Within GGA-PBE, Al3PAsSb (space group P3m1) (at 4 GPa) (remark: without LO-TO splitting) is found to have a highest phonon wavenumber at q = 0 (without LO–TO splitting) of 431 cm^-1.

Within GGA-PBE, PdNi₃Si₄ (space group #6) (uniaxial strain ∥ [001]: +1.2%) is found to have a density of electronic states g(E) within roughly 0.2 eV on either side of the Fermi level of 0.273 states/eV per atom.

Within MACE-MPA-0+D3(BJ) (machine-learned potential), Na2ClBr (space group R-3m) (-1% biaxial strain in the (10-10) plane) is found to have a cell volume per atom of 23.4 Å3/atom.

Within SevenNet-l3i5 (machine-learned potential), LiSr₃NbO₆ (space group #167) is found to have a cell volume per atom of 14.6 Å3/atom.

A two-dimensional crystal of GeSe was studied in GGA-PBE (remark: doubtful), where its ionization energy equals 5.59 eV.

Within r²SCAN, CaBAs (space group C2/m) (-3.6% biaxial strain in the (001) plane, other dimensions held) is found to have a calculated band-gap energy of 0.00 eV.

GeReS₂Se₂ (space group #156) (using the PdReS₂Se₂ cell parameters) was studied in DFT-LDA, where its total magnetic moment per atom equals 0.09 μB per atom.

Within PBE+D3(BJ), AlBNAs (space group #187) (biaxially strained by +1% in the (0001) plane) is found to have a cell volume per atom of 15.4 Å3/atom.

ZrNb₅ (space group #10) was studied in PBE+SOC, where its density of electronic states g(E) within roughly 0.2 eV on either side of the Fermi level equals 1.501 states/eV per atom.

Within GGA-PBEsol, alpha-cristobalite GeO₂ (uniaxial strain ∥ [110]: +0.5%) (remark: without LO-TO splitting) is found to have a highest phonon wavenumber at q = 0 (without LO–TO splitting) of 908 cm^-1. As measured, unstrained GeO2 (rutile, P42/mnm) has a highest zone-centre phonon of 870 cm⁻¹ (B2g Raman).

Within DFT-LDA, MoPt₂Si₃ (space group #26) is found to have a unit-cell edge length a of 3.480 Å, a lattice constant b of 9.108 Å, a lattice parameter c of 5.448 Å, a crystallographic density D_x of 10.97 g/cm³ and an average nearest-neighbour interatomic distance of 2.426 Å. In the lab, MoPt2Si3 (Pmc21) shows a = 3.484, b = 9.151, c = 5.482 Å (293 K, diffraction, on the paper's own axes).

Within GGA-PBE, CsAu3SbCl (space group P3m1) is found to have a crystallographic density D_x of 6.810 g/cm³, an average nearest-neighbour interatomic distance of 2.779 Å, a unit-cell edge length a of 6.297 Å, a lattice parameter c of 6.256 Å and an average of the 3 shortest interatomic distances from the Sb site of 2.576 Å.

Within GGA-PBEsol, WC-type TaC (under 3 GPa pressure) is found to have a bulk elastic modulus of 323 GPa. Measurements on TaC (rock salt, Fm-3m) at ambient pressure find a bulk modulus of 283 GPa (single crystal, from measured single-crystal elastic constants).

Within GGA-PBEsol, B2 RuTa is found to have a cell volume per atom of 15.5 Å3/atom. As measured, it has a volume of 16.19 Å³/atom (diffraction).

Within PBE+D3(BJ), Li₃LaBi₂ (space group #164) is found to have a frequency of the lowest Γ-point optical mode (negative values denote imaginary frequencies) of 69.47 cm^-1.

Within GGA-PBEsol, Mg₃In₂O₅F₂ (space group #139) is found to have a cell volume per atom of 13.1 Å3/atom.

Within GGA-PBE, W₂MoO₉ (space group #65) is found to have a distance from molybdenum to the furthest atom in its first coordination sphere of 1.915 Å.

Within DFT-LDA, ordered Sn₀.₁₂₅Si₀.₈₇₅ (space group #156) is found to have a density of electronic states g(E) within roughly 0.2 eV on either side of the Fermi level of 0.101 states/eV per atom.

Within GGA-PBE, SiSbAsO₇ (space group #173) (biaxially strained by +2.4% in the (112̄0) plane) is found to have a calculated E_g (direct) of 1.859 eV.

Within GGA-PBE, ordered Mg₀.₅Zn₀.₅O (space group #8) (uniaxial strain ∥ [001]: +3%) is found to have a calculated E_g (direct) of 1.812 eV. Experimentally, Mg0.5Zn0.5O (alloy, P63mc) has a band gap of 4.5 eV (film).

La2SSe2 (space group P-6m2) (+1.2% biaxial strain in the (10-10) plane) was studied in GGA-PBE (remark: without LO-TO splitting), where its highest phonon wavenumber at q = 0 (without LO–TO splitting) equals 306 cm^-1.

NbMo₂S₃Se₃ (space group #156) was studied in PBE+D3(BJ), where its cell volume per atom equals 18.6 Å3/atom.

Within PBE+U, Li₅FeNi₄O₁₀ (space group #166) is found to have a total magnetic moment per atom of 0.45 μB per atom.

Within GGA-PBE, SrC₂-II (space group #15) (uniaxial strain ∥ [001]: -2%) is found to have a cell volume per atom of 19.5 Å3/atom. Measurements on unstrained SrC2 (C2/c) find a volume of 19.25 Å³/atom (diffraction).